First-principles data

Task: estimate the r2SCAN meta-GGA result for beta-gallium mononitride (remark: without LO-TO splitting).
Answer: highest zone-center phonon 551 cm⁻¹
In experiments on it, the highest zone-centre phonon is 552 cm⁻¹.

Q: What does SG4 give for In2GeTe [I-42d] (-1.6% biaxial strain in the (001) plane) (remark: without LO-TO splitting)?
A: The highest zone-center phonon is 246 cm⁻¹.

Q: What does DFT (PBEsol) give for InGa2BSb3P [Cm] (remark: without LO-TO splitting)?
A: The highest zone-center phonon is 579 cm⁻¹.

Task: estimate the HSE06+D3(BJ) result for Sb<sub>2</sub>O<sub>3</sub> (antimony sesquioxide) [P2<sub>1</sub>/c] (under biaxial strain of -1.2% in the (010) plane) (remark: without LO-TO splitting).
Answer: highest zone-center phonon 693 cm⁻¹
As measured, unstrained Sb2O3 (Pccn) has a highest zone-centre phonon of 683.3 cm⁻¹ (powder, Raman).

Task: estimate the HSE06 hybrid DFT result for BiTiS<sub>2</sub> [P-6m2] (in the TiBiSe<sub>2</sub> lattice) (remark: without LO-TO splitting).
Answer: highest zone-center phonon 363 cm⁻¹

Task: estimate the r2SCAN meta-GGA result for Al<sub>2</sub>GaScN<sub>4</sub> [P4mm] (remark: without LO-TO splitting).
Answer: highest zone-center phonon 775 cm⁻¹

Q: What does DFT (PBEsol) give for Al<sub>4</sub>AsSb<sub>3</sub> [P-4m2] (remark: without LO-TO splitting)?
A: The highest zone-center phonon is 345 cm⁻¹.

Task: estimate the HSE06 hybrid DFT result for Na2MgSnSe4 [I-4] (at 1 GPa) (remark: without LO-TO splitting).
Answer: highest zone-center phonon 308 cm⁻¹